Calculated properties

| crystal | symmetry | system | experiment | functional | volume [Å³/atom] |
|---|---|---|---|---|---|
| Sc₂GaAlS₆ | R3, rhombohedral | - | - | DFT-LDA | 18.7 |
| Mo4S7Se | Pm | -1.5% biaxial strain in the (001) plane | - | PBE+D3(BJ) | 17.2 |
| potassium thioantimonate | I4̄3m, cubic | - | K3SbS4 (Cmc21): volume = 29.12 Å³/atom (diffraction) | r2SCAN meta-GGA | 29.1 |
| GeSiO₄ | C2/c, monoclinic | - | - | DFT (PBEsol) | 15.2 |
| delta-molybdenum mononitride | P6₃mc, hexagonal | biaxial ε∥ = -1.2%, (0001) plane | unstrained MoN (P63mc): volume = 10.01 Å³/atom (diffraction) | DFT (PBE) | 10.0 |
| SnC8Si | Cm | - | - | DFT (PBE) | 8.4 |
| Co₄C₂AsCl | P6̄m2, hexagonal | - | - | r2SCAN meta-GGA | 10.8 |
| Pr₂PdO₄ | I4/mmm, tetragonal | - | - | r2SCAN meta-GGA | 14.5 |
| magnesium metastannate | I4/mcm, tetragonal | - | - | SevenNet-0 (machine-learned potential) | 12.2 |
| Y₂ScIn₃N₆ | C2, monoclinic | +2.4% uniaxial strain parallel to [001] | - | r2SCAN meta-GGA | 13.3 |
| CoNiPAs | Pmm2 | at 16 GPa | - | r2SCAN meta-GGA | 11.9 |
| Au₂In | P6₃/mmc, hexagonal | - | - | DFT (PBE) | 19.7 |
| AlTaO4 | Pbcn | - | volume = 10.06 Å³/atom (diffraction) | DFT (PBE) | 10.3 |
| In₃GaN₄ | Pm, monoclinic | biaxial ε∥ = -0.75%, (001) plane | - | GFN1-xTB (tight binding) | 16.0 |
| Ti₃W₄ | Fmmm, orthorhombic | -0.8% uniaxial strain parallel to [001] | - | PET-MAD-S 1.6 (machine-learned potential) | 16.2 |
| t-zirconium oxide | - | biaxial ε∥ = -3.6%, (001) plane | unstrained ZrO2 (P42/nmc): volume = 11.13 Å³/atom (diffraction) | DFT-LDA | 10.2 |
| defect chalcopyrite zinc gallium selenide | I4̄, tetragonal | biaxial ε∥ = +1%, (001) plane | - | DFT-LDA | 23.1 |
| TaNb₂VO₁₀ | Pm, monoclinic | - | - | DFT (PBEsol) | 13.4 |
| silicon | - | - | volume = 20.02 Å³/atom (300 K, diffraction) | LAK | 20.4 |
| HfZrV2Si4 | Pmm2 | - | - | r2SCAN meta-GGA | 15.6 |
| InGaP₂ | Cm, monoclinic | - | - | DFT (PBEsol) | 22.6 |
| MoW2NbC4 | Pmm2 | at 5 GPa | - | DFT (PBEsol) | 10.3 |
| strontium disilicide | P3̄m1, trigonal | - | SrSi2 (P4332): volume = 23.26 Å³/atom (diffraction) | PET-OMAD-S (machine-learned potential) | 22.6 |
| ReNCl4 | I4 | +2.4% uniaxial strain along [001] | - | r2SCAN+rVV10 | 22.7 |